Simulation summary

Calculations on ScGaAl2N4 in P-42m (+1.6% (001) biaxial strain, out-of-plane dimension fixed) with PET-MAD-S 1.6 (machine-learned potential) yield a strain energy per atom of 7.113 meV atom⁻¹ and an average in-plane stress (tensile positive) of 5.940 GPa.
With PET-OMAD-S (machine-learned potential), we obtain for hcp Ag in P63/mmc (started as hcp) a volume per atom of 16.6 Å³/atom. Experimentally, it has a volume of 17.81 Å³/atom (diffraction).
Calculations on ordered GaSe0.5S0.5 in P3m1 (ε_[1-100] = +1%, uniaxial) with SevenNet-l3i5+D3(BJ) (machine-learned potential) yield a strain energy per atom of 0.520 meV atom⁻¹ and a stress along the uniaxial loading direction (positive for tension) of 0.731 GPa.
With PBE, we obtain for LiZn in Fd-3m a mean density of states in a window of roughly ±0.2 eV centred on EF of 0.314 states/eV per atom, a Fermi-surface average of vF of 9.986 10⁵ m/s, a modulus of rigidity (Hill average) of 26.40 GPa, a polycrystalline Young's modulus (Hill) of 65.82 GPa, an elastic tensor component C11 of 58.14 GPa and an elastic tensor component C12 of 35.90 GPa.
Calculations on Nb2W5 in C2/m (-0.5% biaxial strain parallel to (010)) with PBEsol yield a mean density of states in a window of roughly ±0.2 eV centred on EF of 0.421 states/eV per atom, a strain energy per atom of 1.300 meV atom⁻¹ and an average in-plane stress (tensile positive) of -2.356 GPa.
With PBE+D3(BJ), we obtain for β-gallium(II) selenide in P6_3/mmc (+0.8% biaxial strain parallel to (0001)) a volume per atom of 24.7 Å³/atom. Measurements on unstrained GaSe (P63/mmc) find a volume of 24.13 Å³/atom (diffraction).
Calculations on Ba4AlFeNb2O12 in Amm2 (+3% uniaxial strain along [010]) with PBE yield a net magnetization of 0.25 μB/atom.
With SevenNet-l3i5 (machine-learned potential), we obtain for Ga2AlAs3 in Imm2 (+2% biaxial strain parallel to (001)) a strain energy per atom of 5.000 meV atom⁻¹ and an average in-plane stress (tensile positive) of 1.682 GPa.
With PBE, we obtain for tetragonal potassium hexachlorostannate(IV) in P4/mnc (remark: doubtful) a hole effective mass mh* harmonically averaged over directions of 1.839 m0.
With LDA (VWN), we obtain for Heusler Co2MnGa in Fm-3m a mean density of states in a window of roughly ±0.2 eV centred on EF of 0.604 states/eV per atom, a Fermi-surface average of vF of 1.853 10⁵ m/s, a spin polarization ratio near the Fermi energy of 72.73 % and a largest local spin magnetic moment μ_spin of 2.654 Bohr magnetons. As measured, Co2MnGa (Fm-3m) has an ordered moment of 3 μB (L21, for Mn).
Calculations on GeSi2O6 in C2 (-3% biaxial strain parallel to (001)) with PBEsol (remark: doubtful) yield a hole effective mass mh* harmonically averaged over directions of 2.489 m0.
With PBE, we obtain for a freestanding sheet of WSeTe (biaxial strain ε∥ = +1.2%) a valence band maximum below the vacuum level of 4.80 eV.
Calculations on W3N8 in Cmmm (+1% biaxial strain parallel to (100)) with PBEsol yield a mean density of states in a window of roughly ±0.4 eV centred on EF of 0.791 states/eV per atom.
Calculations on ordered Ga0.5Al0.5P in Cm (+3% (010) biaxial strain, out-of-plane dimension fixed) with MACE-MPA-0 (machine-learned potential) yield a strain energy per atom of 23.64 meV atom⁻¹ and an average in-plane stress (tensile positive) of 5.719 GPa.
With PBEsol, we obtain for HfZrCrN3 in I4mm a net magnetization of 0.42 μB/atom.
Calculations on KLaHf2O6 in Pmm2 with r²SCAN (remark: doubtful) yield a CBM effective mass of 0.73 m0.
Calculations on In4Ga2P3Sb3 in Cm (+1.6% (001) biaxial strain, out-of-plane dimension fixed) with PBEsol0 (remark: doubtful: the step to a band edge, which was taken from another method's bands, may not hold here) yield a theoretical bandgap energy of 0.00 eV.
Calculations on La3FeAl2O9 in P4/mmm with LDA yield a net magnetization of 0.16 μB/atom.
Calculations on Ti2Ru4IrAl3 in P4mm (-0.8% biaxial strain parallel to (001)) with RPBE yield a mean density of states in a window of roughly ±0.2 eV centred on EF of 0.463 states/eV per atom.
With LDA, we obtain for ZrMoN2 in P-6m2 (+0.75% biaxial strain parallel to (0001)) a mean density of states in a window of roughly ±0.2 eV centred on EF of 0.281 states/eV per atom.
With PBEsol, we obtain for PbCdTe2 in R-3m (+1.5% (0001) biaxial strain, out-of-plane dimension fixed) (remark: doubtful) a mean density of states in a window of roughly ±0.2 eV centred on EF of 0.113 states/eV per atom.
Calculations on LaYO3 in P-3m1 (+3.6% biaxial strain in the (0001) plane, other dimensions held) with MACE-MPA-0 (machine-learned potential) yield a strain energy per atom of 36.01 meV atom⁻¹ and an average in-plane stress (tensile positive) of 9.723 GPa.
Calculations on CoMg3O4 in Pm with HSE06 yield a net magnetization of 0.00 μB/atom.
Calculations on FeBC in P6_3mc (lattice fixed to that of OsBC) with PBE yield a mean density of states in a window of roughly ±0.2 eV centred on EF of 0.313 states/eV per atom, a spin polarization ratio near the Fermi energy of -38.36 % and a largest local spin magnetic moment μ_spin of 2.741 Bohr magnetons.
With PBE, we obtain for Li2PdIn in F-43m a DOS at EF of 0.384 states/eV per atom and a Fermi-surface average of vF of 8.695 10⁵ m/s.
Calculations on Ni2PtPd in P4/mmm with EAM (force field) (remark: without LO-TO splitting) yield a highest Γ-point phonon frequency of 252 cm-1.
With PBE+D3(BJ), we obtain for KNa2AsO4 in I-42m (on the lattice of KAg2AsO4) a theoretical bandgap energy of 3.67 eV.
Calculations on Co7Ni in Pmm2 with PET-OMat-S (machine-learned potential) yield a compression modulus of 155 GPa.
Calculations on AlH3 in R-3c (-2.4% biaxial strain in the (0001) plane) with PBE yield a CBM effective mass of 0.32 m0.
With AM05, we obtain for GeSi7 in Pmm2 (+3% shear strain between [100] and [010]) a theoretical direct band gap of 0.490 eV.
With PBEsol, we obtain for Ag6AsPO8 in P23 a theoretical bandgap energy of 0.00 eV.
Calculations on a freestanding sheet of germanium monosulfide (GeS) (biaxial strain ε∥ = +1.2%) with HSE06@PBE yield a theoretical bandgap energy of 2.07 eV.